{"formula": "K2NiMnCl6", "sg": "P4/m", "case": "transition: Néel", "xc": "r²SCAN linear response", "Weiss constant θ from linear-response Jij [K]": -237, "magnon band width W_mag (linear-response method) [meV]": 127, "spin-wave speed c from linear-response exchange parameters [km/s]": 16.4}
{"formula": "rhombohedral PdTiF₆", "sg": "R3̄", "case": "transition: Néel", "xc": "PBE linear response", "Weiss constant θ from linear-response Jij [K]": -81, "magnon band width W_mag (linear-response method) [meV]": 19, "spin-wave speed c from linear-response exchange parameters [km/s]": 12.2}
{"formula": "orthorhombic CuFe₃Cr₂S₈", "sg": "Imm2", "xc": "r²SCAN linear response", "Weiss constant θ from linear-response Jij [K]": -924}
{"formula": "NiPtO2", "sg": "R-3m", "case": "transition: Curie", "xc": "PBE linear response", "Weiss constant θ from linear-response Jij [K]": 305}
{"formula": "tetragonal Fe₈N", "sg": "I4/mmm", "case": "transition: Curie", "xc": "r²SCAN linear response", "Weiss constant θ from linear-response Jij [K]": 2301, "magnon band width W_mag (linear-response method) [meV]": 891, "Dsw (linear response) [meV Å²]": 442}
{"formula": "CaMn2Ge2", "sg": "I4/mmm", "case": "transition: Néel", "xc": "PBE linear response", "Weiss constant θ from linear-response Jij [K]": 843}
{"formula": "MnCrS2", "sg": "C2/m", "case": "transition: Néel", "xc": "r²SCAN linear response", "Weiss constant θ from linear-response Jij [K]": -789}
{"formula": "cubic NiO", "sg": "Fm3̄m", "case": "transition: Néel", "xc": "r²SCAN linear response", "Weiss constant θ from linear-response Jij [K]": -489, "magnon band width W_mag (linear-response method) [meV]": 179, "spin-wave speed c from linear-response exchange parameters [km/s]": 60.5, "observed": "Curie-Weiss temperature -1310 K, highest magnon energy 117 meV (roughly, at 78 K, by inelastic neutron scattering, on a crystal with four domains)"}
{"formula": "tetragonal FeF₂", "sg": "I4₁/amd", "xc": "r²SCAN linear response", "Weiss constant θ from linear-response Jij [K]": -353, "observed": "FeF2 (rutile, P42/mnm): Curie-Weiss temperature -117 K (Curie-Weiss fit above about 100 K)"}
{"formula": "Fe2Ir2Al", "sg": "I4/mmm", "case": "transition: Curie", "xc": "PBE linear response", "Weiss constant θ from linear-response Jij [K]": 1057, "magnon band width W_mag (linear-response method) [meV]": 230}
{"formula": "cubic MnPtBe₂", "sg": "Fm3̄m", "case": "transition: Curie", "xc": "PBE linear response", "Weiss constant θ from linear-response Jij [K]": 245}
{"formula": "tetragonal Mn₃NiN", "sg": "P4/mmm", "case": "transition: Curie", "xc": "PBE linear response", "Weiss constant θ from linear-response Jij [K]": -657}
{"formula": "CrO", "sg": "P4/mbm", "case": "transition: Néel", "xc": "r²SCAN linear response", "Weiss constant θ from linear-response Jij [K]": -1075}
{"formula": "monoclinic RbCoF₄", "sg": "P2₁/c", "case": "transition: Néel", "xc": "r²SCAN linear response", "Weiss constant θ from linear-response Jij [K]": -354, "magnon band width W_mag (linear-response method) [meV]": 52, "spin-wave speed c from linear-response exchange parameters [km/s]": 21.2}
{"formula": "rhombohedral Zr₂FeAl₃", "sg": "R3̄m", "case": "transition: Curie", "xc": "PBE linear response", "Weiss constant θ from linear-response Jij [K]": 253}
{"formula": "orthorhombic Nb₃Mn₂FeB₄", "sg": "Pmmn", "case": "transition: Néel", "xc": "PBE linear response", "Weiss constant θ from linear-response Jij [K]": -1163, "magnon band width W_mag (linear-response method) [meV]": 326, "spin-wave speed c from linear-response exchange parameters [km/s]": 26.2}
{"formula": "rhombohedral Y₂Fe₁₇", "case": "transition: Curie", "xc": "r²SCAN linear response", "Weiss constant θ from linear-response Jij [K]": 2082, "magnon band width W_mag (linear-response method) [meV]": 656, "Dsw (linear response) [meV Å²]": 396}